DFT results

| Compound | Symmetry | System | Method | Remark | Result | experiment |
|---|---|---|---|---|---|---|
| Ba2RuRhPb2 | P-4m2 | - | AM05+SOC | - | electronic DOS in a window of about ±0.2 eV centered on the Fermi energy 0.784 states/eV per atom | - |
| Sr2CdO3 | Immm | lattice fixed to that of Ca2CdO3 | DFT (PBEsol) | - | static dielectric constant ε_0 14 | - |
| BeAg2SiSe4 | I-4 | - | SCAN+rVV10 | - | atomic volume 22 Å³/atom | - |
| ZrNiB4 | Cmmm | - | HISS | - | electronic DOS in a window of about ±0.4 eV centered on the Fermi energy 0.216 states/eV per atom | - |
| Cs3RbCu2As2 | Pm | - | r2SCAN+D3(BJ) | doubtful: it includes the strain energy of another functional's geometry | formation energy -0.4 eV atom⁻¹ | - |
| rhombohedral Bi2Se3 | R-3m | +2.4% uniaxial strain along [11-20], other dimensions held | HSE06+D3(BJ) | - | theoretical VBM–CBM gap 0.6 eV | unstrained Bi2Se3 (trigonal layered, R-3m): band gap = 0.2 eV (optical measurement) |
| NaO | C2/m | - | HSE06 hybrid DFT | - | theoretical VBM–CBM gap 4.0 eV | - |
| SrCd2Br5Cl | Cm | - | PET-OMAD-S (machine-learned potential) | - | Voigt–Reuss–Hill shear modulus 6.42 GPa; isotropic Young's modulus in the Voigt–Reuss–Hill (VRH) scheme 15.76 GPa; Poisson's ratio (Voigt–Reuss–Hill average) 0.228; polycrystalline longitudinal sound velocity 2.049 km s⁻¹; polycrystalline shear wave velocity 1.216 km s⁻¹; elastic Debye temperature θ_D 126.6 K | - |